rhombohedral GaInSbAs (No. 160); DFT (PBE) (remark: without LO-TO splitting); highest zone-center phonon frequency 228 cm⁻¹
orthorhombic ordered W₀.₅Mo₀.₅ (No. 67), -0.8% biaxial strain in the (001) plane; DFT (PBEsol); volume 15 Å³ per atom
In2AlP2Sb (P3m1), on the lattice of In2AlAs2Sb; r2SCAN+D3(BJ) (remark: doubtful); density of states within about 0.2 eV of the Fermi level 0.024 states/eV per atom
NiCl2, sheet, +1.2% biaxial strain in its plane; PET-OMat-S (machine-learned potential); energy relative to the unstrained cell 2.053 meV/atom; mean in-plane stress, positive in tension 0.763 N/m
orthorhombic BaI₂, +4.5% biaxial strain in the (001) plane; DFT (PBE) (remark: without LO-TO splitting); highest zone-center phonon frequency 98 cm⁻¹
PdBr₂, 2D form; DFT (PBE); density of states within about 0.2 eV of the Fermi level 2.389 states/eV per atom
tetragonal Hf₄N₃ (No. 139), +1.5% uniaxial strain along [001]; DFT (PBEsol); mean transverse strain -0.324 %
MoSSe, 2D form, -1% biaxial strain in its plane; DFT (PBE); calculated smallest direct gap 1.725 eV
orthorhombic CsO₃Cl (No. 62); DFT (r2SCAN); longest distance from Cs to its first shell of neighbours 3.314 Å
monoclinic VTiNb₂O₈ (No. 8); DFT (PBEsol); largest spin moment on one atom 1.634 μB
CsCl-type AlRu, -4.5% uniaxial strain along [001]; PET-OMAD-S (machine-learned potential); lowest optical phonon at the zone centre (negative if imaginary) 317.9 cm⁻¹
rhombohedral Ni₇Co₂Gd₃ (No. 166); PBE+U; volume 15 Å³ per atom
Ti2Ru4IrAl3 (P4mm); DFT (PBEsol); density of states within about 0.2 eV of the Fermi level 0.480 states/eV per atom
tetragonal ZrGeTe (No. 129), +2.4% uniaxial strain along [001]; r2SCAN+rVV10; volume 22 Å³ per atom [measured: unstrained ZrGeTe (P4/nmm): volume 21.42 Å³/atom (diffraction)]
B2 AlNi, at 5 GPa; SCAN; density of states within about 0.2 eV of the Fermi level 0.389 states/eV per atom; mean Fermi velocity 7.649 10⁵ m/s
orthorhombic Hf₂ScKO₆ (No. 38); revPBE (remark: doubtful); mean electron effective mass 2.21 electron masses
ZrGe2SiO8 (C2); DFT (PBEsol); volume 17 Å³ per atom
trigonal NbMnBr₆ (No. 162); rev-vdW-DF2; formation energy -1.1 eV per atom
trigonal PbSi₅C₆ (No. 156), -0.8% biaxial strain in the (10-10) plane; GFN1-xTB (tight binding); calculated smallest direct gap 2.531 eV
monoclinic In₂BPSb₂ (No. 12); PET-MAD-S 1.6 (machine-learned potential); formation energy 0.2 eV per atom
SnMoS₄, 2D form; DFT (PBEsol); formation energy -0.4 eV per atom
TiTa2Nb3N6 (P3m1), -1.6% biaxial strain in the (0001) plane; DFT (r2SCAN); strain normal to the (0001) plane 0.543 %
NbSi2C3 (P3m1); DFT (PBEsol); formation energy 0.0 eV per atom
cubic VNiBa₂O₆ (No. 225); PBE+U; net magnetic moment 0.1 μB per atom
hexagonal AlYO₃ (No. 194), on the lattice of InAlO3; DFT (PBEsol) (remark: without LO-TO splitting); highest zone-center phonon frequency 813 cm⁻¹
trigonal YLaO₃ (No. 156), on the lattice of LaScO3; DFT-LDA; calculated smallest direct gap 4.356 eV
rhombohedral FeAgC₂O₆ (No. 148), -2% uniaxial strain along [0001]; DFT (PBE) (remark: not the ground state); mean transverse strain 0.415 %
La2O2Se (P-3m1), +1% biaxial strain in the (10-10) plane, other dimensions held; DFT (r2SCAN) (remark: doubtful); mean electron effective mass 0.91 electron masses
orthorhombic CrBiKO₃ (No. 44); hybrid DFT (HSE06); calculated band gap 0.0 eV
B11 AgTi, -1.5% uniaxial strain along [100]; DFT-LDA; volume 16 Å³ per atom [measured: unstrained AgTi (P4/mmm): volume 17.17 Å³/atom (diffraction)]
monoclinic SnPbCs₄Se₆ (No. 8); rev-vdW-DF2 (remark: doubtful: it includes the strain energy of another functional's geometry); formation energy -0.9 eV per atom
orthorhombic TaOS (No. 65), at 8 GPa; DFT (PBE); longest distance from Ta to its first shell of neighbours 2.067 Å; change in volume -4.168 %